Simulation summary

When orthorhombic MgHf2O5 (No. 63) is calculated with HSE06+BSE, the binding energy of the lowest direct exciton is 0.911 eV, the energy of the lowest bright exciton is 5.751 eV and the refractive index at 589 nm with excitons is 1.917.
When tetragonal ordered InAs0.8Sb0.2 (No. 119) is calculated with r2SCAN, the elastic constant C44 is 35.32 GPa, the Poisson's ratio (Hill average) is 0.287, the Vickers hardness (empirical estimate) is 4.063 GPa, the longitudinal speed of sound in a polycrystal is 4.028 km/s, the transverse speed of sound in a polycrystal is 2.203 km/s and the elastic Debye temperature is 235.8 K.
We ran evGW0@PBEsol on orthorhombic CdZnSnO4 (No. 74) and found that its computed smallest direct gap is 1.847 eV.
We ran HSE06 on monoclinic calcium titanosilicate (No. 15) and found that its mean distance from Si to its 4 nearest neighbours is 1.634 Å.
When zinc-blende CdSe (F-43m) (+1% uniaxial strain along [110]) is calculated with WC, the volume is 28 Å³ per atom. In experiments on unstrained CdSe (P63mc), the volume is 28.05 Å³/atom (diffraction).
We ran GFN1-xTB (tight binding) on monoclinic Si7C (No. 8) (remark: without LO-TO splitting) and found that its highest zone-center phonon frequency is 504 cm⁻¹.
We ran SG4 on orthorhombic ordered AlP0.8Sb0.2 (No. 44) and found that its computed band gap is 0.3 eV.
We ran LDA on cubic ZrIrSb (No. 216) and found that its volume is 20 Å³ per atom.
We ran PBEsol on Al2B3As3Sb2 (Imm2) and found that its density of states within about 0.2 eV of the Fermi level is 0.219 states/eV per atom.
We ran PBEsol on tetragonal Ru3Al2Si (No. 123) and found that its formation energy is -0.7 eV per atom.
We ran PBEsol+SOC on orthorhombic SrRhO3 (No. 74) and found that its computed band gap is 0.0 eV.
We ran PBEsol on tetragonal MgTiGa2 (No. 123) and found that its elastic constant C13 is 59.78 GPa, its elastic constant C33 is 177.4 GPa, its elastic constant C44 is 69.12 GPa, its Poisson's ratio (Hill average) is 0.211, its longitudinal speed of sound in a polycrystal is 5.742 km/s and its transverse speed of sound in a polycrystal is 3.475 km/s.
When monoclinic CsHI2 (No. 15) is calculated with DD-r2SCANH, the computed smallest direct gap is 6.562 eV.
When rhombohedral bismuth sulphide (No. 167) (+1.6% uniaxial strain along [0001]) is calculated with HSE06, the computed smallest direct gap is 1.888 eV, the energy relative to the unstrained cell is 0.634 meV/atom and the uniaxial stress, positive in tension is 0.464 GPa. Experimentally, Bi2S3 (Pnma) has a smallest direct gap of 1.7 eV (electrodeposited film).
When rock-salt yttrium(III) nitride (No. 225) (-1.5% uniaxial strain along [001]) is calculated with optB88-vdW, the volume is 15 Å³ per atom. Measurements on unstrained YN (Fm-3m) find a volume of 14.65 Å³/atom (diffraction).
We ran HISS on trigonal K2ZnSnBi2 (No. 156) and found that its lowest optical phonon at the zone centre (negative if imaginary) is 13.09 cm⁻¹.
We ran HISS on tetragonal NbPtAl2 (No. 123) (+1.5% uniaxial strain along [001]) (remark: without LO-TO splitting) and found that its highest zone-center phonon frequency is 350 cm⁻¹.
We ran r2SCAN on rhombohedral SrAlGaB2O7 (No. 146) (-3% biaxial strain in the (0001) plane) and found that its computed band gap is 4.9 eV.
We ran r2SCAN+rVV10 on HfSi6C2Ge5 (R3m) and found that its volume is 19 Å³ per atom.
We ran r2SCAN on tetragonal Sr3PbSe4 (No. 123) (-1% biaxial strain in the (001) plane) and found that its lattice constant a is 4.373 Å, its lattice constant c is 12.56 Å, its density is 5.433 g/cm³, its mean distance to the nearest neighbour is 3.093 Å, its shortest distance from Sr to its first shell of neighbours is 3.093 Å and its longest distance from Sr to its first shell of neighbours is 3.167 Å.
We ran AM05 on monoclinic Zr2AlC (No. 12) and found that its density of states within about 0.4 eV of the Fermi level is 0.426 states/eV per atom.
When WCu2Ag (P4/mmm) is calculated with PBEsol, the volume is 14 Å³ per atom.
When tetragonal IrRhPt10 (No. 139) (-1.5% biaxial strain in the (001) plane) is calculated with PBEsol, the computed band gap is 0.0 eV.
We ran SevenNet-l3i5 (machine-learned potential) on orthorhombic LiTiNO (No. 59) and found that its formation energy is -2.0 eV per atom.